| compound | symmetry | case | experimental value | method | remark | CBM depth below vacuum [eV] |
|---|---|---|---|---|---|---|
| ordered InAs0.5Sb0.5 | P3m1 | (11-20) facet, 4.4 Å slab | - | DFT-PBEsol | - | 3.64 |
| KLaTiO4 | P4/nmm | (1 0 0) facet, 7.6 Å slab | - | r²SCAN+rVV10 | - | 1.41 |
| β-Ga2O3 | C2/m | (100) surface, 11.9 Å film | electron affinity 4 eV (single crystal, (100) face, photoemission spectroscopy) | DFT-PBEsol | - | 4.88 |
| ordered Sc0.8In0.2N | I4/mmm | (1 1 0) facet, 6.8 Å slab | - | revPBE | - | 2.47 |
| ilmenite-type ZnGeO3 | R-3 | (11-20) surface, 10.1 Å film | - | DFT-PBE | - | 5.59 |
| InGaS2 | - | neutral S vacancy (next to 3 In) in a sheet, 36-atom cell | - | r²SCAN+D4 | doubtful | 4.59 |
| InAl2N3 | P3m1 | (11-20) facet, 6.5 Å slab | - | HSE06@PBE | - | 3.92 |
| ordered MoS0.5Se1.5 | P21/m | freestanding sheet, thickness of 2 layers | - | HSE06@PBE | - | 3.87 |
| 3R-MoSSe | R3m | freestanding sheet, 1L | - | optB86b-vdW | doubtful | 4.48 |
| wurtzite CdS | - | (11-20) facet, 4.1 Å slab | CdS (P63mc): electron affinity 4.8 eV (single crystal, photoemission) | HSE06@PBE | - | 3.52 |
| Ge-I | - | (3 1 1) facet, film thickness: 5.2 Å, termination: H | - | DFT-PBEsol | - | 3.28 |
| SnGeSi4 | Imm2 | (010) surface, 6.0 Å film, hydrogen-capped | - | DFT (LDA) | - | 3.20 |
| wurtzite InN | - | (11-20) facet, 9.0 Å slab | InN (P63mc): electron affinity 5.8 eV (approximate value) | revTPSS | - | 4.89 |
| PbWS4 | I41/a | (0 0 1) facet, 3.9 Å slab | - | DFT (r2SCAN) | - | 4.85 |
| BiSb3Se2Te4 | Cm | freestanding sheet, 1L | - | hybrid DFT (HSE06) | - | 4.19 |
| BN | P-6m2 | freestanding sheet, thickness of 2 layers | BN (cubic, F-43m): electron affinity -0.3 eV | DFT (r2SCAN) | doubtful | 1.05 |
| In5GaSe6 | - | sheet | - | DFT-PBEsol | doubtful | 4.30 |
| Zr2N2ClBr | R3m | sheet, 1 layer | - | DFT (LDA) | doubtful | 4.58 |
| reidite (ZrSiO4) | - | (0 0 1) facet, 5.2 Å slab | - | DFT-PBE | - | 3.40 |
| MgV2O6 | C2/m | (010) surface, 3.5 Å film | - | DFT (r2SCAN) | - | 4.90 |
| trirutile MgTa2O6 | - | (0 0 1) facet, 4.6 Å slab | - | PBE0@PBE | - | 4.61 |
| AlH3 | Pnnm | (0 1 0) facet, 11.0 Å slab | - | HSE06@PBE | - | 2.99 |
| BiInSe3 | P21/m | sheet, 1 layer | - | PBE+D3(BJ) | - | 5.06 |
| B4 ZnO | - | (10-10) facet, 5.6 Å slab | electron affinity 4.6 eV ((10-10) face) | PBE+rVV10L | - | 4.55 |